Compound & Symmetry & Functional & Remark & Result & experiment \\
\hline
Cu2O & Pn-3m & an optimally tuned hybrid (PBE-based, with a spin-orbit correction) & - & excess of the minimum direct energy gap over E$_{g}$ as predicted by the optimally tuned hybrid 0.00 eV & - \\
AlCa$_{2}$O$_{3}$Br & P4/nmm & HSE06 hybrid DFT & - & computed bandgap 5.7 eV & - \\
AgPt$_{8}$ & P$\bar{3}$1m & r2SCAN, harmonic & - & lowest Γ-point optical phonon frequency (r2SCAN, negative if imaginary) 66 cm⁻¹; highest Γ-point phonon frequency without LO-TO splitting (r2SCAN) 186 cm⁻¹; r2SCAN minimum phonon frequency ω$_{min}$ over cell-doubling modes (< 0 if imaginary) 32 cm⁻¹; r2SCAN most negative phonon frequency (0 if no imaginary modes) 0 cm⁻¹; highest phonon frequency calculated with r2SCAN 203 cm⁻¹; first moment of the normalized r2SCAN phonon density of states 118 cm⁻¹ & - \\
Y4Ga2N & I4/mmm & r2SCAN meta-GGA & - & net spin moment 0.0 μB per atom & - \\
SnBe$_{7}$Cd$_{16}$O$_{24}$ & Pm & r2SCANh & - & volume per atom 13 Å³ per atom & - \\
Y3InO6 & R-3 & r2SCANh & - & volume per atom 14 Å³ per atom & - \\
W$_{2}$CuYO$_{8}$ & P2/c & DD-r2SCANH with spin-orbit coupling & - & computed bandgap 2.2 eV & - \\
MoPt$_{31}$S$_{32}$ & Imm2 & r2SCAN meta-GGA & - & G 34 GPa; modulus of elasticity 95 GPa & - \\
AlN & - & the study of doping limits (r2SCAN+rVV10, against HSE06's band edges) & - & n-type pinning energy below the CBM -0.21 eV; E$_{F}$ − E$_{V}$ at the p-type doping limit 0.14 eV; larger of the n-type and p-type doping limits 0.14 eV & - \\
Nb3W & Fm-3m & r2SCAN+rVV10 & - & bulk modulus B$_{0}$ 212 GPa & - \\
schneiderhöhnite (Fe$_{4}$As$_{5}$O$_{13}$) & - & r2SCAN+U & - & volume per atom 14 Å³ per atom & volume 13.43 Å³/atom (diffraction) \\
WFeO$_{4}$ & P$\bar{1}$ & r2SCAN+U & - & volume per atom 11 Å³ per atom & WFeO4 (P2/c): volume 11.25 Å³/atom (diffraction) \\
LuLiS$_{2}$ & R$\bar{3}$m & r2SCAN+rVV10 & - & ΔE$_{f}$ -2.1 eV atom⁻¹ & - \\
WTe$_{3}$O$_{12}$(110) surface & P$\bar{1}$ & PET-MAD, on structures that it relaxed and DFT didn't & on (110), nearest to O and Te & machine-learned force field (MLFF) energy of side-by-side CH$_{4}$ dissociation products at MLFF-optimized geometries -2.34 eV & - \\
Ga$_{8}$RhY$_{2}$(001) surface & P4/mmm & RPBE & on the YGa side of (001), next to Ga and Y & ΔE‡(N$_{2}$* dissociation, RPBE) 2.12 eV; dissociative adsorption barrier of gas-phase N$_{2}$ (RPBE) 1.89 eV; RPBE energy of N$_{2}$ fragments coadsorbed on neighboring sites 1.09 eV; E$_{TS}$ for N$_{2}$ dissociation in RPBE 1.89 eV & - \\
Bi$_{2}$Rh$_{3}$S$_{2}$(001) surface & C2/m & r2SCAN+rVV10 & - & E$_{surf}$ 0.4 J/m² & - \\